First-principles data

According to r2SCAN+SOC, tetragonal Mg2TiGa (#123) has a calculated bandgap energy of 0.00 eV.

According to HSE06, trigonal RbCsHg2As2 (#164) has a calculated bandgap energy of 0.00 eV.

At the HISS level, orthorhombic Ga5AlN6 (#65) (+2% biaxial (001) strain at constant perpendicular cell length) shows a calculated bandgap energy of 2.35 eV.

At the HSE06 level, triclinic Pt4SnSi3S4 (#1) shows a calculated bandgap energy of 1.47 eV.

According to DD-r2SCANH, triclinic In2TeSe (#1) has a calculated bandgap energy of 1.26 eV.

According to HSE06, rhombohedral Al2O3 (#160) has a calculated bandgap energy of 6.04 eV. When Al2O3 (R-3c) is measured, the band gap is 9.6 eV (XPS valence edge plus core-level electron energy loss onset).

At the DD-PBE0+SOC level, tetragonal AuAlSe2 (#84) shows a calculated bandgap energy of 3.96 eV.

According to HSE12s+SOC, trigonal MgLuPt2Al2 (#164) (same cell size and shape as MgLaPt2Al2) has a calculated bandgap energy of 0.00 eV.

According to HISS+SOC, rhombohedral BaSrS2O8 (#148) (same cell size and shape as BaSrSe2O8) has a calculated bandgap energy of 8.48 eV.

At the HSE06 level, hexagonal MgCuGa (#189) shows a calculated bandgap energy of 0.00 eV.

According to HSE06, tetragonal KGaTe2 (#140) has a calculated bandgap energy of 1.47 eV.

At the evGW@r2SCAN level, wolframite-type GaTaO4 ((001) in-plane biaxial strain of -1.2%) shows a calculated bandgap energy of 6.01 eV. Measurements on unstrained GaTaO4 (P2/c) find a band gap of 4.61 eV (powder, diffuse reflectance).

At the HSE06 level, RbMgAsBr6 (P312) shows a calculated bandgap energy of 3.93 eV.

According to PBEsol, tetragonal Ca4Mn4Sn3Ge (#107) (remark: not the ground state) has a calculated bandgap energy of 0.00 eV.

At the r2SCANh level, monoclinic B4N3P (#6) shows a calculated bandgap energy of 1.91 eV.

According to GW (G0W0 from r2SCAN), MgCdZnSe3 (R3m) has a calculated bandgap energy of 2.41 eV.

According to PBEsol, tetragonal Hf3ScAg4 (#107) has a calculated bandgap energy of 0.00 eV.

According to TM, Mg2Ge4TeS2Se3 (Cm) has a calculated bandgap energy of 0.49 eV.

At the DSH level, trigonal Cs2LiAlF6 (#164) shows a calculated bandgap energy of 13.34 eV.

At the PBEsol level, hexagonal Rb2NaP (#194) ((0001) in-plane biaxial strain of -0.75%) shows a calculated bandgap energy of 0.31 eV.

According to DD-RSH-CAM, MgCd2Zn3Te6 (Pmm2) has a calculated bandgap energy of 2.36 eV.

According to HSE06, monoclinic TaAsS (#14) has a calculated bandgap energy of 0.00 eV.

At the HSE06 level, BaCdTiSe4 (P4/nbm) (on the lattice of BaZnTiSe4) shows a calculated bandgap energy of 2.41 eV.

At the GW (G0W0 from PBE) level, cubic Li2O (#225) (+4.5% axial strain along [111] at fixed cross-section) shows a calculated bandgap energy of 7.16 eV. When unstrained Li2O (Fm-3m) is measured, the optical gap is 6.6 eV (optical absorption).

At the r2SCAN level, C54 TiSi2 (Fddd) (-3.6% biaxial strain in the (001) plane) shows a calculated bandgap energy of 0.00 eV. Experiment gives unstrained TiSi2 (face-centred orthorhombic, Fddd) a band gap of 0 eV (a metal, no gap).

According to PBEsol, elpasolite Cs2KAlF6 (#225) has a calculated bandgap energy of 6.97 eV.

According to r2SCAN+rVV10, trigonal CaPbSO6 (#149) has a calculated bandgap energy of 2.05 eV.

According to RS-DDH, alpha-Bi2SeO5 has a calculated bandgap energy of 4.52 eV.

According to HSE06, trigonal Sc2Ti3N4 (#164) has a calculated bandgap energy of 0.00 eV.

At the sX-LDA level, monoclinic Sr6Ag3AlSn2 (#5) (+2% uniaxial deformation along [001]) shows a calculated bandgap energy of 0.00 eV.

According to BEEF-vdW, TaCu (Cmcm) (on the lattice of TaIr) has a calculated bandgap energy of 0.00 eV.

At the rev-vdW-DF2 level, rhombohedral BaSrPdAl (#160) shows a calculated bandgap energy of 0.00 eV.